{"formula": "orthorhombic VAg2BaS4", "sg": "I222, orthorhombic", "xc": "HSE06", "largest single-site spin moment (m_max) [μ_B]": 0.996}
{"formula": "Sr3AgIn", "sg": "Cmcm", "case": "(001) surface, 8.5 Å film", "xc": "PET-MAD-S 1.6 (machine-learned potential)", "surface formation energy [J/m2]": 0.52}
{"formula": "tetragonal SnCuPd", "sg": "I4/mmm, tetragonal", "case": "(001) facet, 20.3-Å-thick slab", "xc": "HSEsol", "remark": "doubtful", "electronic DOS in a window of about ±0.2 eV centered on the Fermi energy [states/eV per atom]": 0.349}
{"formula": "orthorhombic AuIrLa3", "sg": "Cmcm, orthorhombic", "case": "(110) facet, 11.9-Å-thick slab", "xc": "HSEsol", "electronic DOS in a window of about ±0.2 eV centered on the Fermi energy [states/eV per atom]": 0.749}
{"formula": "RbNaCuP", "sg": "P21/m", "xc": "r2SCAN", "bulk modulus B [GPa]": 19}
{"formula": "Ga2Sc3N5", "case": "slab cut parallel to the (001) plane, around 8 Å thick, {110} surface in the parent cubic setting, substitutional P on the outermost N sites", "xc": "MVS", "WF [eV]": 4.43}
{"formula": "Mg3Y3IrCuZn", "sg": "P3", "case": "neutral Ir-on-Mg antisite, 27-atom cell, from the pure elements", "xc": "r2SCAN", "defect formation enthalpy ΔH_f [eV]": -0.37}
{"formula": "tetragonal PdRh3", "sg": "P4/mmm, tetragonal", "xc": "HSE06", "remark": "doubtful: it includes the strain energy of another functional's geometry", "formation energy [eV/atom]": 0.06}
{"formula": "tetragonal RuMnScSi2", "sg": "I-4m2, tetragonal", "case": "(100) facet, 7.7-Å-thick slab", "xc": "r2SCAN+rVV10", "net magnetic moment μ [μB per atom]": 0.59}
{"formula": "tetragonal Ag3PdLa4", "sg": "P4/mmm, tetragonal", "xc": "HSE06", "electronic DOS in a window of about ±0.4 eV centered on the Fermi energy [states/eV per atom]": 0.736}
{"formula": "MgCd2HgS4", "sg": "P3m1", "case": "neutral S-on-Hg antisite, 32-atom cell, from the pure elements", "xc": "r2SCAN", "remark": "doubtful", "defect formation enthalpy ΔH_f [eV]": 1.61}
{"formula": "CaNiO3", "sg": "I4/mcm", "case": "(100) surface, 5.0 Å film", "xc": "r2SCAN", "surface formation energy [J/m2]": 0.99}
{"formula": "rhombohedral Sn2ZnNi4Y", "sg": "R-3m, rhombohedral", "case": "(11-20) facet, 8.4-Å-thick slab", "xc": "HISS", "WF [eV]": 4.38}
{"formula": "B1 NbC", "case": "Rh_Nb defect, 1 of 27 replaced", "xc": "AM05", "electronic DOS in a window of about ±0.4 eV centered on the Fermi energy [states/eV per atom]": 0.408}
{"formula": "tetragonal Mo4V5", "sg": "I4/mmm, tetragonal", "xc": "PBEsol+DMFT", "largest lasting magnetic moment of any d shell in the paramagnetic regime [μ_B]": 0.207, "highest instantaneous on-site magnetic moment of the d electrons [μ_B]": 1.866}
{"formula": "AlAg", "case": "slab cut parallel to the (100) plane, around 9 Å thick, {110} surface in the parent cubic setting, substitutional Sn on the outermost Al sites", "xc": "LDA", "WF [eV]": 4.27}
{"formula": "tetragonal Sn4Rh", "sg": "I4_1/acd, tetragonal", "xc": "HSE06", "remark": "doubtful", "electronic DOS in a window of about ±0.4 eV centered on the Fermi energy [states/eV per atom]": 0.306}
{"formula": "Sc4IrNi2", "sg": "R-3m", "case": "neutral H interstitial, 28-atom cell, from the pure elements", "xc": "MACE-MPA-0 (machine-learned potential)", "defect formation enthalpy ΔH_f [eV]": -0.66}
{"formula": "tetragonal CeKSe4", "sg": "P4/nbm, tetragonal", "case": "(100) facet, 9.4-Å-thick slab", "measured": "bulk CeKSe4 (P4/nbm): band gap = 1.54 eV (UV-vis reflectance)", "xc": "r2SCAN", "theoretical band gap [eV]": 0.30}
{"formula": "PbS", "sg": "P63/mmc", "measured": "PbS (Fm-3m): volume = 25.98 Å³/atom (200 K, diffraction)", "xc": "PET-MAD-S 1.6 (machine-learned potential)", "cell volume per atom [Å³ per atom]": 27.1}
{"formula": "hexagonal VCo", "sg": "P6_3/mmc, hexagonal", "case": "(10-10) facet, 4.1-Å-thick slab", "xc": "r2SCAN", "remark": "doubtful", "surface formation energy [J/m2]": 2.88}
{"formula": "orthorhombic Al2Co3Ti", "sg": "Cmmm, orthorhombic", "case": "(010) facet, 12.2-Å-thick slab", "xc": "PBEsol", "net magnetic moment μ [μB per atom]": 0.00}
{"formula": "tetragonal Al2Ir2Mn2VTa", "sg": "P-4m2, tetragonal", "xc": "HSE06", "electronic DOS in a window of about ±0.4 eV centered on the Fermi energy [states/eV per atom]": 0.010}
{"formula": "cubic In8ZnAg3", "sg": "Pm-3m, cubic", "case": "(111) facet, 3.8-Å-thick slab", "xc": "LDA", "WF [eV]": 4.29}
{"formula": "orthorhombic Hg3CdSTe3", "sg": "Amm2, orthorhombic", "case": "Zn_Cd defect, 1 of 4 replaced", "xc": "r2SCAN", "theoretical gap between the highest occupied and lowest unoccupied levels [eV]": 0.000}
{"formula": "tetragonal Pd6FeCr", "sg": "P4/mmm, tetragonal", "xc": "PBEsol", "theoretical band gap [eV]": 0.00}
{"formula": "monoclinic Zn3Ni2Hf2", "sg": "C2/m, monoclinic", "case": "(100) facet, 4.1-Å-thick slab", "xc": "PET-OMat-S (machine-learned potential)", "surface formation energy [J/m2]": 1.76}
{"formula": "hexagonal W2Ta3N5", "sg": "P-6m2, hexagonal", "case": "neutral V_N defect (site 2 of 3), calculated in a cell of 40 atoms", "xc": "HISS", "electronic DOS in a window of about ±0.4 eV centered on the Fermi energy [states/eV per atom]": 0.226}
{"formula": "rhombohedral Sc7Cl12", "sg": "R-3, rhombohedral", "xc": "HSE06", "electronic DOS in a window of about ±0.4 eV centered on the Fermi energy [states/eV per atom]": 0.499}
{"formula": "orthorhombic CrInCuS4", "sg": "Imma, orthorhombic", "case": "neutral Cr_i defect, pure-element reservoirs, 28-atom supercell", "xc": "r2SCAN", "defect formation enthalpy ΔH_f [eV]": -2.37}
{"formula": "MgGeO3 ilmenite", "case": "Ru_Ge defect, 1 of 8 replaced", "xc": "r2SCAN", "unit-cell parameter a [Å]": 4.976, "unit-cell edge length c [Å]": 13.73, "average bond length at the dopant site (6 nearest neighbors) [Å]": 1.992, "relative change in volume per atom [%]": 1.286}
{"formula": "HfVS2Se2", "sg": "Cm", "case": "sheet, 2 layers", "xc": "HSEsol", "net magnetic moment μ [μB per atom]": 0.19}